Calculated properties

At the PET-MAD-S 1.6 (machine-learned potential) level, Au2AlGaSSe3 (space group P1) shows a bulk modulus K of 28 GPa.

At the BEEF-vdW level, MoP (space group P63/mmc) shows a volume of 15 Å³ per atom. Experimentally, MoP (P-6m2) has a volume of 14.35 Å³/atom (diffraction).